hexagonal Lu2In [P6_3/mmc, No. 194] was studied in r2SCAN+rVV10, where its elongation of the equilibrium shape equals 1.06, its flatness of the equilibrium shape equals 1, its share of the equilibrium shape on its main form of face equals 49 %, its mean surface energy of the equilibrium shape equals 1.281 J/m², its formation energy of a 5 nm particle equals -0.164 eV per atom and its sphericity of the equilibrium shape equals 0.94. Within r2SCAN, orthorhombic ScNiRh [Imma, No. 74] is found to have a volume of 14.8 Å³/atom. monoclinic Ag2SiS3 [P2_1/c, No. 14] was studied in HSE06 with spin-orbit coupling, where its calculated band gap equals 2.51 eV. tetragonal SrCu2GeS4 [I-42m, No. 121] was studied in HSE06, where its net moment equals 0.00 μB/atom. Within r2SCAN, the (110) surface of epsilon-Ti2N [P42/mnm] (remark: on (110), next to Ti) is found to have an energy of H2's fragments side by side in r2SCAN of -2.34 eV. tetragonal LaAsO4 [I4_1/a, No. 88] was studied in r2SCAN+rVV10, where its density equals 5.83 g/cm³, its energy above competing phases equals -203 meV/atom and its cohesive energy equals 5.77 eV/atom. The (21-30) face of hexagonal ZrTiAl [P6_3/mmc, No. 194] was studied in r2SCAN, where its surface energy equals 2.08 J/m2. Within G0W0@r2SCAN, rhombohedral CdAl4Sb4S [R3m, No. 160] (start: r²SCAN) is found to have a least direct gap by G0W0 from r2SCAN of 1.56 eV and an excess of the least direct gap over the band gap by G0W0 from r2SCAN of 0.00 eV. orthorhombic CsGd2Ag3Te5 [Cmcm, No. 63] was studied in r2SCAN, where its shear modulus equals 18 GPa and its Young's modulus equals 47 GPa. Within r2SCAN, anhydrous carnotite (KUVO6) is found to have an energy of formation of -2.92 eV/atom. Within r2SCAN+rVV10, orthorhombic CsCuHfSe3 [Cmcm, No. 63] is found to have a volume of 26.1 Å³/atom. Within HSE06+D3, Sb4As2Se3 [P-3m1] is found to have a calculated band gap of 0.00 eV. cubic Li2O [Fm-3m, No. 225] was studied in r2SCAN, where its net moment equals 0.00 μB/atom. Within LDA, Ca4PdCu3 [Pmm2] is found to have a volume of 21.6 Å³/atom. Within r2SCAN, monoclinic K3Ho(PO4)2 [P2_1/m, No. 11] is found to have a bulk modulus of 62 GPa. Hf3AuN [Cmcm] was studied in r2SCAN, where its volume equals 16.8 Å³/atom. Within r2SCAN, BaHo2O4 [Pnma] is found to have a shear modulus of 67 GPa and a Young's modulus of 171 GPa. Within r2SCAN, perovskite CaMnO3 [Pnma, No. 62] is found to have an elongation of the equilibrium shape of 1, a mean surface energy of the equilibrium shape of 1.36 J/m² and a formation energy of a 5 nm particle of -2.509 eV per atom. The (001) face of tetragonal BaCu9Sn4 [I4/mcm, No. 140] was studied in RPBE (remark: on (001), C next to Cu, O to Ba and Cu), where its barrier to splitting gaseous CO2 in RPBE equals 1.056 eV, its barrier to splitting adsorbed CO2 in RPBE equals 1.20 eV and its transition-state energy for splitting CO2 in RPBE equals 1.06 eV. Within vdW-DF3-opt2, alpha-SnSe [Pnma, No. 62] is found to have a net moment of 0.00 μB/atom. orthorhombic YZr2N3 [Immm, No. 71] was studied in r2SCAN, where its energy of formation equals -1.94 eV/atom. Within r2SCAN, Ta54C [P4/mmm] (no spin) is found to have an energy of formation of -0.02 eV/atom. triclinic Bi7Zn16GaV8O48 [P1, No. 1] was studied in r2SCAN, where its density equals 6.02 g/cm³, its energy above competing phases equals 22 meV/atom and its cohesive energy equals 4.63 eV/atom. tetragonal Na2Zn2O3 [P4_32_12, No. 96] was studied in HSE06, where its calculated least direct gap equals 2.91 eV, its density equals 4.16 g/cm³ and its energy above competing phases equals -17 meV/atom. orthorhombic Fe3Rh3Sn2 [Pmmm, No. 47] was studied in r2SCAN, where its energy of formation equals -0.19 eV/atom. Within HSE06, monoclinic La7Cu16ScO32 [C2, No. 5] (remark: the magnetic order is undecided) is found to have a largest atomic moment of 0.71 μB, a magnetisation of 0.00 T and a lead of parallel spins over the best other order of -1 meV per magnetic atom. Within r2SCAN+rVV10, a neutral indium vacancy in tetragonal ordered In0.5Al0.5Te [I4/mcm, No. 140] (In-rich) is found to have a defect formation energy of 0.20 eV. wurtzite-derived Zn3WN4 was studied in HISS, where its calculated band gap by HISS equals 4.47 eV and its calculated excess of the least direct gap over the band gap by HISS equals 0.16 eV. When it is measured, the band gap is 4.0 eV (powder, diffuse reflectance). Within r2SCAN+rVV10, Ti2InN MAX phase is found to have a volume of 14.2 Å³/atom. Within r2SCAN, interstitial S in GaTi3N2 [P63/mmc] is found to have a binding energy of one added S atom of -1.85 eV, a volume that one added S atom takes up of 7.7 Å³ and a change of the cell's net moment with one S atom added of 0.00 μB. CaSiTeO6 [P312] was studied in HSE06, where its calculated least direct gap equals 5.74 eV and its calculated band gap with spin-orbit coupling equals 5.47 eV. orthorhombic TaNiTe5 [Cmcm, No. 63] was studied in r2SCAN+rVV10, where its energy of formation equals -0.33 eV/atom.